How well do first-principles methods describe paramelaconite (Cu4O3)?

Lattice constant c. Experiment gives 9.932 Å (diffraction). Calculations give 9.942 Å with rVV10, 9.846 Å with r2SCAN, 9.865 Å with HSE06, 9.723 Å with AM05, 9.755 Å with PBEsol, 9.849 Å with r²SCANh, 9.78 Å with HSEsol, 9.637 Å with LDA, 9.831 Å with SCAN, 9.841 Å with HSE06+D3, 9.855 Å with r²SCAN0, 9.865 Å with PBE0, 9.949 Å with LAK and 9.856 Å with PBE.

Lattice constant a. In the lab it is 5.837 Å (paramelaconite) and 5.84 Å (paramelaconite, tetragonal). Calculations give 5.837 Å with PBE0, 5.803 Å with r2SCAN, 5.867 Å with rev-vdW-DF2, 6.087 Å with vdW-DF2, 5.854 Å with vdW-DF3-opt2, 5.797 Å with revPBE+D3, 5.983 Å with BEEF-vdW, 5.815 Å with vdW-DF-cx, 5.84 Å with HSE06, 5.804 Å with PBEsol, 5.761 Å with HSEsol, 5.725 Å with LDA, 5.926 Å with PBE and 5.784 Å with SCAN.

Volume. In the lab it is 12.09 Å³/atom (diffraction). Calculations give 11.76 Å³/atom with r²SCAN+U+rVV10, 11.83 Å³/atom with r2SCAN, 11.28 Å³/atom with LDA, 11.83 Å³/atom with AM05, 12.9 Å³/atom with BLYP, 12.36 Å³/atom with PBE, 11.97 Å³/atom with PBE+D3, 12 Å³/atom with PBE0, 11.78 Å³/atom with r²SCANh, 11.59 Å³/atom with HSEsol, 11.72 Å³/atom with PBEsol, 12.3 Å³/atom with CHGNet 0.3.0 (machine-learned potential), 12.25 Å³/atom with optB88-vdW and 12.02 Å³/atom with HSE06.

Density. Experiment gives 6.04 g/cm³ (paramelaconite, tetragonal). Calculations give 6.06 g/cm³ with r2SCAN, 6.12 g/cm³ with PBEsol, 6.13 g/cm³ with r²SCAN+rVV10, 6.1 g/cm³ with r²SCAN+U+rVV10, 5.768 g/cm³ with PBE, 6.02 g/cm³ with r²SCAN+U and 6.294 g/cm³ with LDA.